## CoNiO2 in R-3m, #166, (0001) in-plane biaxial strain of -3.6%, no out-of-plane cell relaxation
DFT (PBE) results
⟨dNN⟩: 2.046 Å
minimum distance from Co to its nearest neighbors: 2.070 Å
longest Co–neighbour distance in the first coordination sphere: 2.070 Å

## copper antimony ditelluride (CuSbTe2) in P-4m2, #115
r2SCAN+D3(BJ) results
remark: doubtful
average vF: 6.572 10⁵ m/s

## TiPt2Pd in P4mm, #99, lattice parameters set to TiCo2Pd values
SCAN results
average vF: 4.365 10⁵ m/s
spin polarization around the Fermi energy: 17.08 %

## palladium(II) selenite (PdSeO3), atomically thin sheet
WC results
ionization energy: 5.15 eV

## InGa3P4 in P3m1
DFT (PBEsol) results
V/N: 21.3 Å^3/atom

## Ca2PbHf3O9 in P4/mmm, #123
MACE-MPA-0 (machine-learned potential) results
lowest Γ-point phonon frequency excluding acoustic modes (imaginary reported as negative): -145.0 1/cm

## In5AlP6 in P3m1, #156
GFN1-xTB (tight binding) results
second-order elastic constant C44: 23.61 GPa

## SnSiC2 in P3m1, #156, under uniaxial strain of -3% in the [0001] direction, other dimensions fixed
r2SCAN meta-GGA results
CBM effective mass: 0.39 m₀

## cubic diamond (carbon), under uniaxial strain of +4.5% in the [001] direction, other dimensions fixed
DFT (PBE) results
static dielectric constant κ: 6.0
experimental value: unstrained C (diamond, Fd-3m): static permittivity 5.7 (dc)

## nickel sulphide (NiS) in P4_2/mmc, #131
DFT (PBE) results
volumetric mass density: 4.708 g/cm^3
⟨dNN⟩: 2.203 Å
cell length a: 3.333 Å
lattice parameter c: 5.764 Å
mean Ni-site bond distance (CN = 4): 2.203 Å
experimental value: NiS (γ (millerite), R3m): density 5.348 g/cm³ (298 K, precipitated from weakly acid solution, X-ray lattice constants)

## Li2ZrWO6 in R3, #146
r2SCAN meta-GGA results
computed electronic band gap: 3.62 eV

## B12PbGe in P4/mmm, #123
DFT-LDA results
computed smallest direct gap: 0.440 eV

## lithium calcium orthosilicate (Li2CaSiO4) in P3_121, #152, [0001] axis strained uniaxially by +2.4%
DFT (PBEsol) results
strain energy: 3.009 meV/atom
uniaxial tensile stress (negative in compression): 4.033 GPa

## PtPd2NiSi4 in Pm, +1.5% uniaxial strain along [010]
DFT (PBEsol) results
electronic density of states near the Fermi level (within about 0.2 eV): 0.288 states/eV per atom

## cubic perovskite SrNbO3, [110] axis strained uniaxially by -1.5%
PET-OMAD-S (machine-learned potential) results
lowest Γ-point phonon frequency excluding acoustic modes (imaginary reported as negative): 66.99 1/cm

## W7Co in Im-3m, #229
DFT (PBE) results
magnetic moment per atom: 0.22 μ_B/atom

## Co5Pt2Cu in P3m1, +1.5% biaxial strain in the (0001) plane
DFT (PBEsol) results
magnetic moment per atom: 1.11 μ_B/atom

## Sr2ZrHfO6 in P4/mcc, #124
DFT-LDA results
remark: doubtful: it includes the strain energy of another functional's geometry
formation enthalpy: -3.90 eV atom⁻¹

## GeSi2 in P-3m1, +2.4% uniaxial strain along [1-100], other dimensions held
rSCAN results
reciprocal of the direction-averaged inverse hole effective mass: 0.168 m₀
strain energy: 6.697 meV/atom
uniaxial tensile stress (negative in compression): 4.209 GPa

## FeCoB2 in Amm2, #38, [100] axis strained uniaxially by -2%
DFT (PBE) results
electronic density of states near the Fermi level (within about 0.2 eV): 0.607 states/eV per atom
average vF: 2.144 10⁵ m/s
spin polarization around the Fermi energy: -31.30 %
largest atomic spin magnetic moment: 1.047 μ_B
strain energy: 2.627 meV/atom
uniaxial tensile stress (negative in compression): -5.676 GPa

## SrLaInO4 in I4mm, #107
DFT-LDA results
computed electronic band gap: 2.81 eV

## Al3AsSb2 in P3m1, +1.5% biaxial strain in the (11-20) plane
PET-MAD-S 1.6+D3(BJ) (machine-learned potential) results
V/N: 27.4 Å^3/atom

## Cd2SSe in P-4m2, #115
Stillinger-Weber (force field) results
V/N: 26.2 Å^3/atom

## Sr2ScNbO6 in I4/m, #87, under uniaxial strain of +3% in the [100] direction, other dimensions fixed
LAK results
remark: doubtful: the result may have an error that comes from the set-up or the analysis
CBM effective mass: 0.83 m₀

## YNi5 in P6/mmm, +2% biaxial strain in the (0001) plane
DFT (PBEsol) results
cell length a: 4.905 Å
lattice parameter c: 3.846 Å
volumetric mass density: 7.923 g/cm^3
⟨dNN⟩: 2.462 Å
minimum distance from Y to its nearest neighbors: 2.832 Å
longest Y–neighbour distance in the first coordination sphere: 3.117 Å
experimental value: unstrained YNi5 (CaCu5 type, P6/mmm): density 7.76 g/cm³ (X-ray density from lattice constants); unstrained YNi5 (P6/mmm): a = 4.883, c = 3.967 Å (diffraction)

## PbZnSSe in P3m1, +1.5% uniaxial strain along [1-100]
vdW-DF2 results
remark: doubtful: the gap is so narrow that the bands may be inverted
CBM effective mass: 0.14 m₀

## zinc-blende beryllium selenide, [110] axis strained uniaxially by -2%
DFT (PBEsol) results
strain energy: 3.097 meV/atom
uniaxial tensile stress (negative in compression): -2.907 GPa

## Ba2TiTaO6 in P4/mmm, #123
LAK results
electronic density of states near the Fermi level (within about 0.2 eV): 0.220 states/eV per atom
spin polarization around the Fermi energy: 40.84 %
largest atomic spin magnetic moment: 0.530 μ_B

## rhombohedral FeF3 in R-3c
revPBE results
remark: not the ground state
magnetic moment per atom: 1.25 μ_B/atom

## WAs2 in I4/mmm
DFT (PBE) results
V/N: 18.9 Å^3/atom

## GeSi4 in R-3m, #166, -0.5% isotropic strain within the (0001) plane
DFT (PBE) results
computed electronic band gap: 0.52 eV
experimental value: Si0.8Ge0.2 (alloy, amorphous): optical gap 1.62 eV (film, hydrogenated (a-Si1-xGex:H), glow discharge)

## TiTaSiGe in Pmm2
r2SCAN meta-GGA results
cell length a: 3.540 Å
lattice parameter b: 7.625 Å
lattice parameter c: 4.694 Å
volumetric mass density: 8.636 g/cm^3
⟨dNN⟩: 2.594 Å
minimum distance from Si to its nearest neighbors: 2.557 Å